First-principles data

tetragonal Ga3Al2As5 (gallium aluminum arsenide) (#119) ((001) biaxial strain, ε = -2%) was studied in PET-MAD-S 1.6 (machine-learned potential), where its energy relative to the unstrained cell equals 6.227 meV/atom and its mean in-plane stress, positive in tension equals -2.227 GPa. Within r2SCAN meta-GGA, trigonal Li2NbF6 (lithium niobium fluoride) (#162) is found to have a density of states within about 0.2 eV of the Fermi level of 1.484 states/eV per atom, a shear modulus (Hill average) of 32.48 GPa, a Young's modulus (Hill average) of 83.77 GPa, an elastic constant C11 of 99.88 GPa, an elastic constant C12 of 43.75 GPa and an elastic constant C13 of 48.74 GPa. rhombohedral Cd4ZnSTe4 (#160) was studied in r2SCAN meta-GGA, where its hole mass (harmonic mean over directions) equals 0.251 m_e, its shear modulus (Hill average) equals 15.98 GPa, its Young's modulus (Hill average) equals 42.81 GPa, its elastic constant C11 equals 69.09 GPa and its elastic constant C12 equals 32.52 GPa. Within r²SCAN+SOC, Hf2GaC (R3m) (at 2 GPa) is found to have a volume of 16.0 Å³ per atom. tetragonal Ti3Ru2Ir intermetallic (#139) (ordered I4/mmm structure with 56% unlike-atom pairs) was studied in r2SCAN meta-GGA, where its density of states within about 0.4 eV of the Fermi level equals 0.861 states/eV per atom and its energy relative to the P4/mmm order equals -4.900 meV/atom. Within DFT-LDA, PdCoO2 delafossite (+2% strain along the [0001] axis, no transverse cell relaxation) is found to have a computed band gap of 0.00 eV. In experiments on unstrained PdCoO2 (delafossite, R-3m), the band gap is 0 eV (metallic, no gap). tetragonal K2TeO4 (#139) was studied in GGA-PBEsol, where its density equals 4.272 g/cm³, its mean distance to the nearest neighbour equals 2.135 Å, its lattice constant a equals 3.979 Å, its lattice constant c equals 13.25 Å and its mean distance from the K site to its 9 nearest neighbours equals 2.829 Å. monoclinic Zn2Cd4Se3Te3 (#8) was studied in CAM-B3LYP, where its computed band gap equals 3.72 eV.